Computed values

1. FeCoPdNi (space group Pmmm), uniaxially strained by -2% along [100]: DFT-PBEsol magnetic moment per atom 1.4 μB/atom [lab value: unstrained FeCoPdNi (alloy, Fm-3m): saturation moment per atom = 1.453 μB (50 K, isothermal magnetization)]
2. GeSiN2O (space group P21), (100) plane strained biaxially by +1.5%: GLLB-SC electron effective mass m* 0.43 mₑ
3. In2Al2PBi3 (space group Pmm2), shear strain of +0.75% between the [001] and [100] directions: DFT-PBEsol strain energy 0.149 meV/atom, shear stress 0.202 GPa
4. In2Ga3As5 (space group R3m), (0001) plane strained biaxially by -0.75%: DFT-PBEsol V/N 25 Å³/atom
5. Ru3Cu3Al2 (space group R-3m): DFT-PBEsol density of states N(E) averaged over approximately E_F ± 0.2 eV 0.717 states/eV per atom
6. Cd2HgS3 (space group P3m1), +2% biaxial strain in the (0001) plane, other dimensions held: DFT-PBE (remark: doubtful: the gap is so narrow that the bands may be inverted) hole conductivity effective mass (directional harmonic mean) 0.124 mₑ
7. RuCo11 (space group Pmm2): MACE-MPA-0 (machine-learned potential) B_0 204 GPa
8. NaKO (space group F-43m): SevenNet-0 (machine-learned potential) elastic tensor component C11 81.64 GPa, elastic tensor component C12 10.13 GPa, elastic tensor component C44 -1.15 GPa
9. Li8GeO6 (space group R-3): SevenNet-l3i5+D3(BJ) (machine-learned potential) B_0 103 GPa
10. BaPbH6 (space group R-3m): DFT-PBEsol Hill-averaged shear modulus G_H 11.99 GPa, isotropic Young's modulus in the Voigt–Reuss–Hill (VRH) scheme 32.22 GPa, elastic tensor component C11 66.90 GPa, elastic tensor component C12 16.55 GPa, elastic tensor component C13 6.94 GPa, elastic tensor component C33 120.4 GPa
11. K3Sb (space group P63/mmc): DFT (LDA) lowest optical phonon frequency at Γ (imaginary shown as negative) 38.02 cm⁻¹
12. CdZn4S5 (space group R3m): DFT-r2SCAN computed band-gap energy 2.2 eV [lab value: CdZn4S5 (alloy, F-43m): band gap = 3.25 eV (film, 190 nm, optical absorption)]